Q: What does r²SCAN+U give for Co2SiO4 (Pnma)?
A: The maximum altermagnetic spin splitting is 0.13 eV, the average altermagnetic spin splitting is 0.014 eV and the altermagnetic (AM) stabilisation energy ΔE = min(E_non-AM) − min(E_AM) is 2.5 meV per magnetic atom.

Q: What does r2SCAN meta-GGA give for Ti2N (P-3m1)?
A: The V/N is 12.3 Å³ per atom.
In experiments on Ti2N (I41/amd), the volume is 12.58 Å³/atom (diffraction).

Q: What does r2SCAN meta-GGA give for CaAgKF6 (#148)?
A: The net magnetic moment μ is 0.00 μ_B/atom.

Task: estimate the r2SCAN meta-GGA result for AlCu (#194).
Answer: net magnetic moment μ 0.00 μ_B/atom

Q: What does r2SCAN meta-GGA give for In3Mg2Br11 (#166)?
A: The net magnetic moment μ is 0.00 μ_B/atom.

Task: estimate the GGA-PBE result for ZnPd2La (#63).
Answer: modulus of elasticity in shear 24.4 GPa and modulus of elasticity 67 GPa

Q: What does PBE0 give for HfB2O5 (#14)?
A: The calculated E_g^dir is 7.20 eV, the mass per unit volume is 6.87 g/cm³ and the energy above the lowest-energy combination of other phases is -27 meV/atom.

Q: What does r²SCAN+rVV10 give for InCa2KBr6 (#38)?
A: The E_form is -1.94 eV/atom.

Q: What does r2SCAN meta-GGA give for VMo2P3 (P-6m2)?
A: The K_0 is 213 GPa.

Task: estimate the r²SCAN+rVV10 result for ThBiY3Se5 (#65).
Answer: weight loss as selenium in the first decomposition step 3.6 %

Task: estimate the r²SCAN+rVV10 result for NaVF3 (Fdd2).
Answer: E_form -2.98 eV/atom

Task: estimate the HSE06 hybrid DFT result for infinite-layer FeSrO2.
Answer: net magnetic moment μ 0.00 μ_B/atom

Task: estimate the r2SCAN meta-GGA result for Bi4PdRh (#8).
Answer: net magnetic moment μ 0.00 μ_B/atom

Task: estimate the r²SCAN+D4 result for bismuth pentafluoride (BiF5) (#87).
Answer: V/N 14.5 Å³ per atom
Measurements on BiF5 (I4/m) find a volume of 15.26 Å³/atom (diffraction).

Q: What does HSE06 hybrid DFT give for PaCsO3 (#194)?
A: The calculated energy gap is 4.91 eV.

Q: What does r²SCAN+rVV10 give for ordered Mg2.5Zn0.5As2 (#156)?
A: The V/N is 20.4 Å³ per atom.

Q: What does a learned potential, quasi-harmonic to first order, on a structure that the potential relaxed and DFT didn't give for Y2CaTe4 (#12)?
A: The orientationally averaged coefficient of linear thermal expansion α at 300 K from a machine-learned interatomic potential is 12.5 ×10⁻⁶ K⁻¹, the mean linear thermal expansion coefficient from 300 to 1000 K predicted by a machine-learning potential is 12.8 ×10⁻⁶ K⁻¹, the Grüneisen parameter γ at 300 K (MLIP) is 0.95 and the MLIP-predicted isochoric thermal pressure coefficient at 300 K is 1.12 MPa/K.

Q: What does r2SCAN meta-GGA give for Pt4K2Si (#119)?
A: The net magnetic moment μ is 0.00 μ_B/atom.

Q: What does r²SCAN+rVV10 give for Rb(HF)F·H2O (P21)?
A: The net magnetic moment μ is 0.00 μ_B/atom.

Task: estimate the r²SCAN+D4 result for Sb(ClO2)Cl2 (C2/c).
Answer: E_form -0.58 eV/atom

Task: estimate the r2SCAN meta-GGA result for Cd2SrAs2 (#164).
Answer: E_form -0.79 eV/atom

Task: estimate the GGA-PBE result for GeS2 (I-42d).
Answer: mass per unit volume 2.96 g/cm³, energy above the lowest-energy combination of other phases 23 meV/atom and cohesive energy per atom 3.60 eV/atom
When GeS2 (phase not stated) is measured, the density is 2.94 g/cm³ (287 K) and the cohesive energy is 3.63 eV per atom (heats of formation).

Q: What does r2SCAN meta-GGA give for NiUAs (#194)?
A: The maximum on-site magnetic moment is 2.34 μB, the J_s is 0.00 T, the absolute value of the spin polarization at E_F is 0.0 % and the energy gain of the FM state over the most stable alternative spin configuration is -53 meV per magnetic atom.

Task: estimate the r2SCAN meta-GGA result for ThLa2BaO6 (#164).
Answer: E_form -3.65 eV/atom